First-principles data

vdW-DF-cx predicts that Cu2V3S6Te (P-62m) has a lowest zone-centre optic mode frequency (negative when imaginary) of -44.50 1/cm.

PBE gives intermetallic Co3Ir (Pmm2, #25) (+1% (001) biaxial strain) a maximum first-shell bond length around cobalt of 2.636 Å and an ε_⊥ (normal to the (001) plane) of -0.722 %.

MACE-MPA-0 (machine-learned potential) predicts that the tantalum tungsten carbide TaWC (C2/m, #12) (-1.2% (001) biaxial strain) has a mean atomic volume of 13.0 Å3/atom.

HSE06@PBE gives SiGe5N8 (Pm, #6) (+0.75% uniaxial strain parallel to [001]) a calculated minimum direct band gap of 3.994 eV.

PBE+U gives vanadium difluoride (VF2) (P42/mnm, #136) (+1% equibiaxial strain in (001), other strain components zero) an electron band mass of 0.54 m_0.

r2SCAN gives InSc4N5 (I4/m) a formation energy from the elements of -1.72 eV per atom.

PBEsol gives B2 CuPd (Pm-3m, #221) (remark: doubtful) a near-Fermi-level density of states (DOS, window half-width ≈ 0.2 eV) of 0.707 states/eV per atom.

r2SCAN gives K6TaNbSe8 (R3) a formation energy from the elements of -1.33 eV per atom.

r2SCAN predicts that the hafnium zirconium niobium nitride Hf2ZrNbN4 (Cmmm, #65) has a calculated band-gap energy of 0.00 eV.

LDA predicts that the titanium vanadium silicide TiVSi2 (Pmmm, #47) has a lowest zone-centre optic mode frequency (negative when imaginary) of 86.56 1/cm.

PBE+U gives the calcium lutetium manganese oxide CaLuMn2O6 (Pmc21, #26) a formation energy from the elements of -2.81 eV per atom.

PBEsol gives Zr2N2O (Cc, #9) a formation energy from the elements of -2.20 eV per atom.

r2SCAN predicts that Hf4S5TeSe2 (Cm) has an electron band mass of 0.28 m_0.

PBE predicts that a free-standing 2D crystal of tungsten molybdenum sulfide WMo3S8 (uniaxially strained by +4.5% along a shortest lattice vector) has an ionisation energy of 5.74 eV.

PBEsol gives the lanthanum titanium aluminum oxide LaTiAl2O6 (P4/nbm, #125) a net magnetic moment μ of 0.10 μB per atom.

In the lab, BaSrTi2O6 (alloy, Pm-3m) shows a smallest direct gap of 3.96 eV (film, optical transmittance). PBEsol predicts that BST 50/50 (BaSrTi2O6) (Fm-3m, #225) has a calculated minimum direct band gap of 1.800 eV.

Experiment gives unstrained SnSe2 (P-3m1) a volume of 25.74 Å³/atom (diffraction). LDA gives stannic selenide (SnSe2) (Ibam, #72) (+1% uniaxial strain parallel to [100]) a mean atomic volume of 29.1 Å3/atom.

In the lab, unstrained LaAlO3 (Pm-3m) shows a volume of 11.08 Å³/atom (diffraction). PET-MAD-S 1.6 (machine-learned potential) gives LaAlO3 (I4/mcm) (-3% uniaxial strain along [001]) a mean atomic volume of 10.6 Å3/atom.

PBE+D3(BJ) predicts that WSSe (P-6m2, #187) (ordered, space group P-6m2, 7% unlike pairs) has a formation energy from the elements of -0.74 eV per atom.

PBEsol gives Ti4CN3 (P-3m1) a near-Fermi-level density of states (DOS, window half-width ≈ 0.2 eV) of 0.271 states/eV per atom.

PBE predicts that the indium scandium fluoride InSc2F9 (Cmmm, #65) has a mean atomic volume of 17.4 Å3/atom.

In the lab, unstrained BaTiO3 (tetragonal, P4mm) shows a band gap of 3.3 eV. GW (G0W0 from LDA) predicts that tetragonal BaTiO3 (P4mm) (-1.5% biaxial strain in the (100) plane) has a calculated band-gap energy of 3.36 eV.

As measured, unstrained InP (F-43m) has an electron mass of 0.08 m_e (300 K). PBE+D4 predicts that zinc-blende indium monophosphide (F-43m, #216) (-1% (001) biaxial strain) has an electron band mass of 0.05 m_0.

rSCAN gives SnPb7S2Se6 (Pm, #6) (remark: doubtful: it includes the strain energy of another functional's geometry) a formation energy from the elements of -0.65 eV per atom.